Simulation summary

[r2SCAN] HfCu6Si2 (P4/mmm): formation energy = -0.21 eV per atom
[HSEsol] Mg4Cd12Te15Se (R3m): computed energy gap = 1.87 eV
[py-sc-fermi, on r²SCAN's energies with HSE06's band edges] orthorhombic Ba2In2O5: log10 of the free electron concentration in cm⁻³ at 300 K = 18.5, depth of EF below the CBM at 300 K = -0.01 eV, log₁₀ ND (dissolved donors, cm⁻³) = 18.7
[r²SCAN+rVV10] Sb2Te2S(0001) (R-3m): E_vac − E_VBM = 5.01 eV
[r2SCAN] MnCo5Al6 (P4/mmm): charge-current spin polarization Pj (majority spin positive) = -1 %, minimum plasma energy ħω_p over all directions = 2.51 eV, ħω_p (largest principal component) = 4.28 eV, ρ0λ = 17.0 10⁻¹⁶ Ω m², best-axis ρλ product = 12.8 10⁻¹⁶ Ω m², product of bulk resistivity and mean free path along the least favourable axis = 48.9 10⁻¹⁶ Ω m²
[r2SCAN] Hf2Zr2N3 (C2/m), dilute Ge impurity: solution energy of Ge = 1.57 eV, solution enthalpy ΔH_sol of Ge at the solid solubility limit = 3.75 eV, relaxation volume of the Ge solute = 15.9 Å³
[r2SCAN] SrTi7Al24 (P4/mmm), dilute Sr impurity: dopant solution energy = 2.30 eV, enthalpy of solution of the dopant at saturation = 3.40 eV, ΔV per solute atom = 22.8 Å³
[r²SCANh] Sr16Ge15SiO48 (Fm-3m): computed fundamental gap including spin–orbit effects = 2.08 eV, mass density = 6.31 g/cc, formation energy with respect to competing phases = 94 meV atom⁻¹
[r²SCAN+rVV10] Sr3Ga3N5 (P-1): formation energy = -0.83 eV per atom
[r2SCAN] UCoSn (P-62m): highest magnetic moment on any atom = 2.22 μ_B, Js = 0.42 T, absolute spin polarisation at the Fermi level = 60 %; vs measured: saturation moment per atom 0.4033 μB
[r2SCAN] CuSe2 (Pa-3): mass density = 6.40 g/cc, formation energy with respect to competing phases = 9 meV atom⁻¹, cohesive energy = 3.11 eV per atom, DOS at EF = 0.57 per eV per atom
[r²SCANh] Zn8SbO5(BO3)2(OH)3 (C2): computed minimum direct energy gap = 1.58 eV, computed fundamental gap including spin–orbit effects = 1.56 eV, mass density = 4.20 g/cc, formation energy with respect to competing phases = 134 meV atom⁻¹
[r2SCAN] Li3Rh2Ga (P-3m1): modulus of rigidity (G) = 36 GPa, Young's modulus of elasticity = 91 GPa
[vdW-DF3-opt2] Nd2BC (C2/m), (40-3) surface: γ_surf = 0.98 J/m^2
[HSE06 fit to orders] SnV2O6 (P4_2/mnm), transition: Curie: MFA Curie temperature from a fit to magnetic orderings calculated with HSE06 = 37 K, HSE06 Weiss constant from a fit to ordered spin states = 37 K, spin-wave bandwidth (HSE06, total-energy mapping) = 44 meV, spin-wave stiffness constant from a fit to HSE06 energies of magnetic configurations = 11 meV Å²
[r2SCAN] GeRu3O8 (Immm): modulus of rigidity (G) = 113 GPa, Young's modulus of elasticity = 296 GPa